Crystal	Space group	System	observed	Functional	Remark	Result
RbNiCl3	P63/mmc	-1.5% biaxial strain in the (0001) plane	-	PBE	doubtful	electron band mass 3.27 m_0
trigonal Mo2W2S3Se5	P3m1, no. 156	at 2 GPa	-	PBE+D3(BJ)	-	volume per atom 18.2 A^3/atom
ReMoO6	P4/mmm	-2% uniaxial strain along [100]	-	MACE-MPA-0 (machine-learned potential)	-	volume per atom 13.7 A^3/atom
rhombohedral SnCSi6	R3m, no. 160	-	-	GFN1-xTB (tight binding)	without LO-TO splitting	maximum zone-center phonon frequency (no LO-TO splitting) 503 cm-1
orthorhombic TiHfMg4O8	P2221, no. 17	+1.6% biaxial strain in the (001) plane	-	SevenNet-0 (machine-learned potential)	-	volume per atom 11.7 A^3/atom
ε-Fe	-	-1.5% uniaxial strain along [11-20]	-	PET-OMAD-S (machine-learned potential)	-	lowest q = 0 optical phonon frequency ν_opt (minus sign if imaginary) 246.8 cm-1
GeMnO3	R-3	-	-	HSE06	-	calculated energy band gap 1.04 eV
orthorhombic HfO2	Pca21, no. 29	+1% uniaxial strain along [100]	unstrained HfO2 (phase not stated): band gap = 5.8 eV (approximate value)	PW91	doubtful: the k-points may have missed a band edge, or a crossing of bands	calculated energy band gap 4.41 eV
Ga2AlAs3	P63mc	-	-	HSE06@PBE	-	calculated smallest direct gap 1.228 eV
cubic PbKCl3	Pm-3m, no. 221	-	-	vdW-DF-cx	-	mh* (harmonic average over directions) 0.171 m_0; G_VRH 9.24 GPa; aggregate Young's modulus Y (VRH) 25.05 GPa; elastic stiffness constant C11 69.65 GPa; elastic stiffness constant C12 8.58 GPa
monoclinic NbTaAsP	Cm, no. 8	-	-	PBE	-	calculated energy band gap 0.00 eV
1T-TiS2	-	+1% biaxial strain in the (0001) plane	-	LDA	-	E_strain 2.110 meV per atom; mean biaxial stress (tension positive) 1.863 GPa
ZrGeSi2O8	C2/m	-	-	r2SCAN	-	minimum first-shell distance around Ge 1.873 angstrom; first-shell Ge bond distance (max.) 1.940 angstrom
cubic Te	Pm-3m, no. 221	-2% uniaxial strain along [110]	unstrained Te (rhombic): density = 6.24 g/cm³ (293 K)	r2SCAN	-	volumetric mass density 6.566 g cm⁻³; average nearest-neighbour interatomic distance 3.182 angstrom; minimum first-shell distance around Te 3.182 angstrom; first-shell Te bond distance (max.) 3.189 angstrom; mean transverse normal strain 0.881 %
monoclinic Ni3PtGeSi3	Pm, no. 6	+3% uniaxial strain along [001], other dimensions held	-	SevenNet-l3i5 (machine-learned potential)	-	E_strain 6.579 meV per atom; uniaxial stress (tension positive) 5.186 GPa
Zn6SeTe5	P3m1	-	-	TASK	-	electron band mass 0.22 m_0
Ba2YGaS5	Cmc21	-1% biaxial strain in the (010) plane	-	MACE-MPA-0+D3(BJ) (machine-learned potential)	-	volume per atom 25.8 A^3/atom
rhombohedral In2Au	R3m, no. 160	-	In2Au (Fm-3m): formation enthalpy = -18 kcal/mol, or -0.26 eV/atom (298.15 K)	rSCAN	doubtful: it includes the strain energy of another functional's geometry	E_form -0.10 eV/atom
orthorhombic NiCoRuSi6	Imm2, no. 44	+0.5% biaxial strain in the (001) plane	-	PET-OMat-S (machine-learned potential)	-	E_strain 0.443 meV per atom; mean biaxial stress (tension positive) 1.027 GPa
tetragonal CuNd2O4	I4/mmm, no. 139	-0.75% uniaxial strain along [001]	unstrained CuNd2O4 (I4/mmm): volume = 13.53 Å³/atom (diffraction)	LDA	-	volume per atom 12.3 A^3/atom
cubic Rh3Ta	Pm-3m, no. 221	on the lattice of TaCo3	-	PBEsol	-	N(E) within ~0.2 eV of EF 0.396 states/eV per atom; mean magnitude of the group velocity on the Fermi surface 6.772 10⁵ m/s
Sc3AlN4	C2/m	+2.25% shear strain between [100] and [010]	-	r²SCANh	-	calculated smallest direct gap 2.418 eV
rhombohedral WHf2SiO8	R3m, no. 160	-	-	PET-OMat-S (machine-learned potential)	-	volume per atom 26.4 A^3/atom
CaTa2O6	P42/mnm	-	CaTa2O6 (Pnma): volume = 12.41 Å³/atom (diffraction)	SevenNet-0 (machine-learned potential)	-	volume per atom 13.0 A^3/atom